Calculated properties

Within SevenNet-0 (machine-learned potential), La2ScLuO6 (space group P3m1) (remark: without LO-TO splitting) is found to have a highest-frequency Γ mode without LO–TO splitting of 642 cm^-1.
Within PBE+D3(BJ)-ATM, wurtzite AlN (space group P63mc) (remark: without LO-TO splitting) is found to have a highest-frequency Γ mode without LO–TO splitting of 720 cm^-1. When AlN (F-43m) is measured, the highest zone-centre phonon is 646 cm⁻¹ (film, infrared spectroscopic ellipsometry).
α-quartz silicon(IV) oxide (space group P3221) (-3.6% uniaxial strain parallel to [0001]) was studied in PBE (remark: without LO-TO splitting), where its highest-frequency Γ mode without LO–TO splitting equals 1128 cm^-1. Experimentally, unstrained SiO2 (P3221) has a highest zone-centre phonon of 1157 cm⁻¹ (1.5 K, infrared reflectivity fit).
Ba2LaAg5Te6 (space group C2/m) was studied in MACE-MPA-0 (machine-learned potential) (remark: without LO-TO splitting), where its highest-frequency Γ mode without LO–TO splitting equals 188 cm^-1.
Within PET-OMAD-S (machine-learned potential), Al4P2AsSb (space group Cm) (remark: without LO-TO splitting) is found to have a highest-frequency Γ mode without LO–TO splitting of 423 cm^-1.
Within MACE-MPA-0 (machine-learned potential), lead indium tantalate (space group P4/mmm) (remark: without LO-TO splitting) is found to have a highest-frequency Γ mode without LO–TO splitting of 738 cm^-1.
Ag2AlGaS4 (space group I-4) was studied in PBEsol+D3(BJ) (remark: without LO-TO splitting), where its highest-frequency Γ mode without LO–TO splitting equals 444 cm^-1.
Sc2AlN3 (space group Immm) was studied in CHGNet 0.3.0+D3(BJ) (machine-learned potential) (remark: without LO-TO splitting), where its highest-frequency Γ mode without LO–TO splitting equals 543 cm^-1.